compound, space group, theory, V/N [Å³ per atom], expt.
Cs3Ag3Bi2, #166, r2SCAN, 39.0, -
LaAgF4, #174, r2SCAN, 14.6, -
V2Rh5Ge, Pbam, r2SCAN, 13.6, -
Hf2ZrB6, #191, r2SCAN, 10.0, -
Zn2InPN4, #31, r2SCAN+rVV10, 11.4, -
zinc-blende YN, -, r2SCAN, 18.3, YN (Fm-3m): volume = 14.50 Å³/atom (diffraction)
Hf15OsGe16, #8, PBEsol, 17.7, -
LiTi3Te6, #162, r2SCAN+rVV10, 26.3, -
Ti4CoBi2, #140, r2SCAN, 19.4, -
La16CoO16Se3S8, #8, r2SCAN, 20.4, -
Cr3Ir7, #12, r2SCAN, 13.8, -
CdMnCr4S8, #216, r2SCAN, 18.9, -
La2GeS, #141, r2SCAN, 28.4, -
NiPdGe2, #26, r2SCAN, 14.7, -
rosiaite-type PbSb2O6, -, r2SCAN, 14.7, volume = 14.49 Å³/atom (diffraction)
Ca2MoO4, #61, r2SCAN, 13.1, -
Ca8La8Mn7Fe8HfO48, #1, r2SCAN+U, 11.5, -
Ti2BeSi2, #127, r2SCAN, 13.8, -
Nb7Fe6, R-3m, r2SCAN+rVV10, 14.9, -
LiCuSe2, P21/c, r2SCAN+rVV10, 18.7, -
rock-salt SnTe, #225, r2SCAN+rVV10, 31.9, volume = 31.45 Å³/atom (diffraction)
Ba8Pt8MoTe7O48, #149, r2SCANh, 15.3, -
Zr2Cu2Si3, #129, r2SCAN, 15.5, -
β-CoAl, -, r2SCAN, 11.3, -
hexagonal GeSb4Te7, -, optB86b-vdW, 31.5, -
ScHf2B6, #191, r2SCAN, 9.9, -
beta-Rh2As, -, r2SCAN, 14.3, -
MgZrN2, #141, HSE06, 11.3, -
wolframite InNbO4, -, r2SCAN+rVV10, 12.0, volume = 11.96 Å³/atom (diffraction)
NbVC2, #166, r2SCAN, 10.1, -
SmCd2Pb, #123, r2SCAN+rVV10, 24.9, -
Ba2RuO3, #71, r2SCAN+rVV10, 17.3, -